tetragonal Lu1 Ni1 Si1 [I41md] by HSE06 hybrid DFT -> lowest ω_opt(Γ) (< 0 if imaginary) 79.25 cm^-1
trigonal Mo4 Nb2 Ru3 [P-3m1] by MACE-MPA-0 (machine-learned potential) -> formation enthalpy 0.1 eV/atom
orthorhombic As1 Cd2 Cs4 Mg2 Sb3 [Fmm2], at 0.5 GPa by PBE0-1/3 -> calculated minimum direct energy gap 2.042 eV
monoclinic Pt3 Se4 [C2/m] by optB88-vdW (remark: doubtful: it includes the strain energy of another functional's geometry) -> formation enthalpy -0.1 eV/atom
Sr2CaAl7 [P-4m2] by MACE-MPA-0 (machine-learned potential) -> Voigt–Reuss–Hill shear modulus 22.82 GPa, Young's modulus E in the Hill approximation 58.27 GPa, elastic constant C11 63.70 GPa, elastic constant C12 32.27 GPa, elastic constant C13 30.37 GPa, elastic constant C33 78.91 GPa
RuCu3Al6 [P3m1] by r2SCAN meta-GGA -> average volume per atom 15 A^3/atom
triclinic Bi1 Cu1 O8 W2 [P1] by PET-MAD-S 1.6+D3(BJ) (machine-learned potential) (remark: doubtful) -> average volume per atom 13 A^3/atom; vs measured: volume 13.12 Å³/atom (diffraction)
trigonal Co2 Ni1 Si5 Ti1 [P3m1] by DFT (PBEsol) -> average volume per atom 13 A^3/atom